* AlNiY3S7 (P63, no. 173), substitutional As impurity at the S site (As_{S}) (site 3 of 3), 1 out of 14: r2SCAN0 (remark: doubtful) calculated widest band gap in the vicinity of the Fermi level 2.250 eV
* ordered Sn0.4Ge0.2Si0.4 (P-1, no. 2): mBJ (remark: doubtful: the k-points may have missed a band edge, or a crossing of bands) calculated widest band gap in the vicinity of the Fermi level 0.322 eV, calculated E_gap (HOMO-LUMO) 0.322 eV
* Zn3Se2Te (P3m1, no. 156), neutral Te interstitial (Te_{i}), simulation box of 48 atoms: DSH calculated widest band gap in the vicinity of the Fermi level 1.346 eV, calculated E_gap (HOMO-LUMO) 1.346 eV
* FeMgLiO3 (C2, no. 5): LC-ωPBE calculated widest band gap in the vicinity of the Fermi level 8.902 eV, calculated E_gap (HOMO-LUMO) 8.902 eV, maximum spin magnetic moment on a single atom 4.156 Bohr magnetons
* ordered Hg0.25Zn0.75S0.5Se0.5 (P3m1, no. 156): DFT-HSE06 calculated widest band gap in the vicinity of the Fermi level 1.086 eV, calculated E_gap (HOMO-LUMO) 1.086 eV
* K2Rb2OBr2 (I4/mmm, no. 139), neutral K interstitial (K_{i}), simulation box of 35 atoms: DFT-HSE06 calculated widest band gap in the vicinity of the Fermi level 1.760 eV, maximum spin magnetic moment on a single atom 0.023 Bohr magnetons
* chalcopyrite zinc tin arsenide (I-42d, no. 122), substitutional Mn impurity at the Sn site (Mn_{Sn}), 1 out of 10: DFT-HSE06 (remark: doubtful) calculated widest band gap in the vicinity of the Fermi level 0.530 eV [measured: undoped ZnSnAs2 (I-42d): band gap = 0.7 eV]
* Cd2MgSe3 (Cm, no. 8), neutral Cd interstitial (Cd_{i}), simulation box of 24 atoms: optB86b-vdW calculated widest band gap in the vicinity of the Fermi level 0.444 eV, calculated E_gap (HOMO-LUMO) 0.000 eV
* Sr3GeO5 (I4/mcm, no. 140), substitutional B impurity at the Ge site (B_{Ge}), 1 out of 4: DFT-HSE06 calculated widest band gap in the vicinity of the Fermi level 4.464 eV, calculated E_gap (HOMO-LUMO) 0.000 eV, net μ_spin per cell 1 Bohr magnetons, maximum spin magnetic moment on a single atom 0.206 Bohr magnetons
* orthorhombic zinc silicon nitride, substitutional Sb impurity at the Zn site (Sb_{Zn}), 1 out of 8: DFT-PBEsol (remark: doubtful) calculated widest band gap in the vicinity of the Fermi level 1.002 eV
* alpha-molybdenum trioxide: optB86b-vdW calculated widest band gap in the vicinity of the Fermi level 2.009 eV, calculated E_gap (HOMO-LUMO) 2.009 eV [measured: optical gap = 3.05 eV (approximate)]
* ilmenite NiTiO3 (R-3), Rh substituting for Ni, 1 in 8: DFT-HSE06 (remark: not the ground state) calculated widest band gap in the vicinity of the Fermi level 2.366 eV, calculated E_gap (HOMO-LUMO) 0.000 eV, net μ_spin per cell 13 Bohr magnetons, maximum spin magnetic moment on a single atom 1.714 Bohr magnetons
* MgO (Fm-3m), Ni substituting for Mg, 1 in 27: PBE0 calculated widest band gap in the vicinity of the Fermi level 6.336 eV, calculated E_gap (HOMO-LUMO) 6.336 eV, net μ_spin per cell 2 Bohr magnetons, maximum spin magnetic moment on a single atom 1.700 Bohr magnetons [measured: undoped MgO (magnesia, Fm-3m): band gap = 7.8 eV]
* CuCsSe4 (P212121, no. 19), neutral Ar interstitial defect (Ar_{i}), simulation box of 48 atoms: HSEsol calculated widest band gap in the vicinity of the Fermi level 1.914 eV, calculated E_gap (HOMO-LUMO) 1.914 eV
* black zinc diphosphide: OFR2 calculated widest band gap in the vicinity of the Fermi level 0.841 eV, calculated E_gap (HOMO-LUMO) 0.841 eV [measured: band gap = 1.6 eV (beta, monoclinic, exciton optical spectroscopy)]
* La2Y3LuO9 (P3m1), neutral La vacancy (site 1 of 2), 45-atom cell: DFT-HSE06 calculated widest band gap in the vicinity of the Fermi level 4.712 eV, calculated E_gap (HOMO-LUMO) 0.235 eV, net μ_spin per cell 3 Bohr magnetons, maximum spin magnetic moment on a single atom 0.602 Bohr magnetons